First-principles data

1. YHfTaO6 (P-31c): rSCAN average volume per atom 13.1 Å³ per atom
2. boron nitride (Fmm2): rev-vdW-DF2 average volume per atom 8.9 Å³ per atom; vs experiment: BN (F-43m): volume 5.91 Å³/atom (diffraction)